Q: What does revPBE+D3 give for AlB2-type vanadium diboride?
A: The bulk elastic modulus is 310 GPa.
Experiment gives VB2 (P6/mmm) a bulk modulus of 286 GPa.

Task: estimate the vdW-DF3-opt2 result for cubic neodymium hexaboride (NdB6) in Pm-3m, cubic.
Answer: bulk elastic modulus 179 GPa
When NdB6 (Pm-3m) is measured, the bulk modulus is 205 GPa (single crystal, 200 K, ultrasonic).

Task: estimate the r²SCAN, Reuss's bound at 300 K result for zircon erbium vanadate.
Answer: bulk elastic modulus 144 GPa
When it is measured, the bulk modulus is 134 GPa (single crystal, single-crystal XRD in helium).

Task: estimate the HSE06 result for chromium germanium carbide MAX phase.
Answer: bulk elastic modulus 155 GPa
When it is measured, the bulk modulus is 182 GPa (MAX phase).

Task: estimate the revPBE result for rock-salt caesium fluoride in Fm-3m, cubic.
Answer: bulk elastic modulus 16 GPa
As measured, it has a bulk modulus of 25 GPa.

Q: What does r²SCAN+U, Reuss's bound at 300 K give for alpha-chromium sesquioxide?
A: The bulk elastic modulus is 225 GPa.
Measurements on Cr2O3 (R-3c) find a bulk modulus of 231 GPa (powder, X-ray diffraction under hydrostatic compression).

Task: estimate the r2SCAN result for rock-salt europium sulphide.
Answer: bulk elastic modulus 55 GPa
When it is measured, the bulk modulus is 61 GPa (high-pressure compression).

Q: What does rVV10 give for rhombohedral bismuth iron oxide in R3c, rhombohedral?
A: The bulk elastic modulus is 109 GPa.
Measurements on it find a bulk modulus of 100 GPa (powder, synchrotron XRD in a diamond anvil cell at room temperature).

Task: estimate the PBEsol, Reuss's bound, as under hydrostatic pressure result for gray As in R-3m.
Answer: bulk elastic modulus 50 GPa
When it is measured, the bulk modulus is 63.1 GPa (298 K).

Q: What does optB86b-vdW give for cubic diamond (carbon)?
A: The bulk elastic modulus is 437 GPa.
Experiment gives it a bulk modulus of 443 GPa (diamond).

Task: estimate the SCAN result for delafossite PdCrO2.
Answer: bulk elastic modulus 195 GPa

Task: estimate the r²SCAN+rVV10 result for gamma-copper monoiodide in F-43m, cubic.
Answer: bulk elastic modulus 47 GPa
Experiment gives CuI (F-43m) a bulk modulus of 36.6 GPa (powder, high-pressure neutron diffraction).